Calculated properties

PbCdI3 (space group P-31m); hybrid DFT (HSE06); calculated band gap 1.38 eV
MoB$_{2}$P$_{4}$ (space group P6$_{3}$/mmc, #194); HSE06 with spin-orbit coupling; calculated band gap 0.86 eV
KZn4P3 (space group R-3m); hybrid DFT (HSE06); calculated band gap 1.19 eV
Zn$_{3}$Pb$_{8}$F$_{22}$ (space group P1, #1); DFT (r2SCAN); calculated band gap 4.66 eV
V$_{2}$ThCdO$_{8}$ (space group I$\bar{4}$m2, #119); hybrid DFT (HSE06); calculated band gap 4.62 eV
NaIn2Cl3 (space group Cmmm); TASK; calculated band gap 1.78 eV
Ru$_{2}$CsSe$_{2}$ (space group I4/mmm, #139); DFT (PBE); calculated band gap 0.00 eV
boron nitride (BN) (space group Fmm2, #42); r²SCAN+rVV10; calculated band gap 3.92 eV [measured: BN (hexagonal layered, P63/mmc): band gap 6.08 eV (two-photon excitation spectroscopy)]
TiGeSb (space group Pnma, #62); DFT (r2SCAN); calculated band gap 0.00 eV
Ga$_{7}$Mg$_{2}$Li$_{7}$O$_{16}$ (space group P2/m, #10); hybrid DFT (HSE06); calculated band gap 5.84 eV
ThN$_{2}$H$_{2}$ (space group P2$_{1}$/c, #14); hybrid DFT (HSE06); calculated band gap 3.55 eV
V$_{4}$ScLu$_{3}$O$_{16}$ (space group P$\bar{4}$m2, #115); hybrid DFT (HSE06); calculated band gap 4.39 eV
SnTiRh$_{2}$ (space group I4/mmm, #139); DFT (r2SCAN); calculated band gap 0.00 eV
B19 IrW; DFT (PBE); calculated band gap 0.00 eV
GaYGeO$_{5}$ (space group Pbam, #55); an optimally tuned hybrid with spin-orbit coupling; calculated band gap 6.26 eV
BiYO$_{2}$Cl$_{2}$ (space group Imma, #74); hybrid DFT (HSE06); calculated band gap 4.90 eV
Tl2Cu2SiS4 (space group C2/c); hybrid DFT (HSE06); calculated band gap 2.40 eV
indium monoiodide (InI) (space group Fm$\bar{3}$m, #225); hybrid DFT (HSE06); calculated band gap 1.73 eV
Ag2ZrBr6 (space group R-3); r²SCAN+rVV10; calculated band gap 2.06 eV
AgCaSb (space group Pnma, #62); DFT (PBE); calculated band gap 0.00 eV
CsAu(BrO3)4 (space group C2); hybrid DFT (HSE06); calculated band gap 3.82 eV
NaCaVO4 (space group Cmcm); DFT (r2SCAN); calculated band gap 4.09 eV
zirconium(II) chloride (ZrCl$_{2}$) (space group R$\bar{3}$m, #166); DD-r²SCANH with spin-orbit coupling; calculated band gap 1.49 eV
Sr3WN4 (space group Pbca); DFT (r2SCAN); calculated band gap 2.79 eV
Ag$_{2}$PdS (space group Cmcm, #63); DFT (r2SCAN); calculated band gap 0.00 eV
beta-cuprous iodide (space group P6$_{3}$mc, #186); hybrid DFT (HSE06); calculated band gap 2.76 eV [measured: CuI (F-43m): band gap 2.95 eV]
cubic double perovskite GaSr$_{2}$SbO$_{6}$; hybrid DFT (HSE06); calculated band gap 2.90 eV [measured: GaSr2SbO6 (I4/m): band gap 3.52 eV (powder, 295 K, diffuse reflectance)]
Be$_{6}$CuNi (space group P$\bar{6}$m2, #187); DFT (PBE); calculated band gap 0.00 eV
Zn$_{2}$MgF$_{6}$ (space group P$\bar{3}$1m, #162); hybrid DFT (HSE06); calculated band gap 7.11 eV
lithium tungsten oxide (Li$_{2}$WO$_{4}$) (space group I$\bar{4}$2d, #122); PBE0; calculated band gap 7.40 eV [measured: Li2WO4 (R-3): optical gap 3.5 eV (indirect-transition Tauc fit, Kubelka-Munk Tauc plot)]
lanthanum zinc titanate (La$_{2}$ZnTiO$_{6}$) (space group Fm$\bar{3}$m, #225); hybrid DFT (HSE06); calculated band gap 3.96 eV [measured: La2ZnTiO6 (P21/c): band gap 3.9 eV (powder, diffuse reflectance)]
Sr2Ga3Al (space group P-6m2); DFT (r2SCAN); calculated band gap 0.00 eV